When Mg2Al3InO8 (Cm, No. 8) is calculated with HSE06, the V/N is 9.2 Å³/atom. We ran HSE06 on ordered TaGa0.5Al0.5 (C2, No. 5) and found that its V/N is 16.4 Å³/atom. We ran MACE-MPA-0 (machine-learned potential) on ordered Ni2Ge0.5Si0.5 (P4/mmm, No. 123) (remark: doubtful: it relaxed to a cell whose proportions differ from the given one's by over 8%) and found that its V/N is 13.1 Å³/atom. When Fr2K2OBrCl (I4mm, No. 107) is calculated with HSE06, the V/N is 36.6 Å³/atom. When SrMgSe2 (R3m, No. 160) is calculated with PBEsol, the V/N is 24.7 Å³/atom. When CaPd7 (Fm-3m) is calculated with SG4, the V/N is 15.4 Å³/atom. When ordered SnS1.5Se0.5 (P-3m1, No. 164) is calculated with optPBE-vdW, the V/N is 25.2 Å³/atom. When Ga2AlB2Sb5 (R3m, No. 160) is calculated with PBEsol, the V/N is 24.2 Å³/atom. When ordered MgS0.5Te0.5 (P3m1, No. 156) is calculated with LDA, the V/N is 27.2 Å³/atom. We ran HSE06 on Ca2PtAuP2 (P-6m2, No. 187) (ε_biax = +4.5% in the (001) plane) and found that its V/N is 21.8 Å³/atom. When Al2CS (P-4m2, No. 115) is calculated with PET-OMAD-S (machine-learned potential), the V/N is 15.2 Å³/atom. Experiment gives AgAlTe2 (I-42d) a volume of 29.31 Å³/atom (diffraction). When AgAlTe2 (P-4m2, No. 115) is calculated with LDA, the V/N is 29.2 Å³/atom. We ran r2SCAN on SrLaAuSTe2 (Cmcm, No. 63) (ε_biax = +0.8% in the (001) plane) and found that its V/N is 29.8 Å³/atom. When Zr3TeSe5 (P31m, No. 157) is calculated with rVV10, the V/N is 27.2 Å³/atom. We ran r2SCAN-L on K2HfTeO6 (Fm-3m, No. 225) (-1.2% [001] uniaxial strain) and found that its V/N is 12.7 Å³/atom. When Mo2GaC MAX phase is calculated with HSEsol, the V/N is 12.8 Å³/atom.